Q: What does revPBE+D3(BJ) give for a sheet of BiSbSeTe2 (R3m) (2 layers)?
A: The cleavage energy Ecl is 0.7 J m⁻².

Q: What does PBE give for orthorhombic AsO₄Ta (Pnna) (remark: doubtful)?
A: The average electron effective mass is 0.89 mₑ.

Task: estimate the PBEsol result for WTaN2 (P-6m2).
Answer: lattice parameter a 2.884 Å and length of lattice vector c 5.736 Å

Task: estimate the PBEsol result for tetragonal AlMn₂Zn (P4/mmm).
Answer: minimum optical phonon frequency ω_min at the Γ point (imaginary modes negative) 178.2 cm-1

Q: What does PBE give for chalcostibite CuSbS2 (Pnma)?
A: The V/N is 21 Å3/atom.
As measured, CuSbS2 (Pnma) has a volume of 20.69 Å³/atom (diffraction).

Task: estimate the PBE result for monoclinic ordered Sc₀.₆Ga₀.₂Al₀.₂N (Cm) (remark: doubtful: it includes the strain energy of another functional's geometry).
Answer: formation energy per atom -1.3 eV atom⁻¹

Task: estimate the PET-OMat-S (machine-learned potential) result for orthorhombic O₄VW (Cmmm) (remark: doubtful: it relaxed to a cell whose proportions differ from the given one's by over 8%; without LO-TO splitting).
Answer: highest-frequency Γ mode without LO–TO splitting 821 cm-1

Q: What does PBEsol give for monoclinic AgLiTa₂Te₆ (C2/m)?
A: The lattice parameter a is 15.27 Å, the lattice parameter b is 3.658 Å, the length of lattice vector c is 8.840 Å, the calculated density is 8.359 g/cm³, the average nearest-neighbour interatomic distance is 2.777 Å and the interaxial angle β in the conventional cell is 90.85 °.

Task: estimate the PW91 result for rhombohedral ordered Mg₀.₅Cd₁.₅Sn₀.₅Si₀.₅O₄ (R3m) (remark: doubtful: it includes the strain energy of another functional's geometry).
Answer: formation energy per atom -1.7 eV atom⁻¹

Q: What does HSE06@PBE give for orthorhombic tridymite (O₂Si) (C222₁)?
A: The calculated largest energy gap near the Fermi level is 7.418 eV and the calculated gap between the highest occupied and lowest unoccupied levels is 7.418 eV.
Measurements on O2Si (phase not stated) find a band gap of 9.0 eV (300 K).

Task: estimate the r2SCAN result for a neutral Ti self-interstitial in tetragonal O₃PbTi (P4mm) (30-atom cell, chemical potentials of the pure elements).
Answer: formation enthalpy 1.3 eV

Q: What does r2SCAN give for orthorhombic MoTa (Cmmm)?
A: The electronic density of states near the Fermi level (within about 0.4 eV) is 0.705 states/eV per atom.

Q: What does LAK give for the cubic MgO(110) surface (Fm3̄m) (9.0-Å-thick slab)?
A: The VBM depth below vacuum is 5.0 eV.
Experiment gives MgO (Fm-3m) an ionisation energy of 6.7 eV (MIES).

Task: estimate the LDA result for the neutral H interstitial in rhombohedral ordered Ge₀.₁₂₅Si₀.₈₇₅ (R3m) (periodic cell with 32 atoms) (remark: doubtful).
Answer: calculated largest energy gap near the Fermi level 0.275 eV

Task: estimate the MACE-MPA-0 (machine-learned potential) result for a Fe-for-Ir substitution in pyrite IrS₂ (on 1 of 8 sublattice sites).
Answer: substitutional energy -0.4 eV

Task: estimate the PBEsol result for tetragonal Al₂NiRu (P4/mmm).
Answer: V/N 13 Å3/atom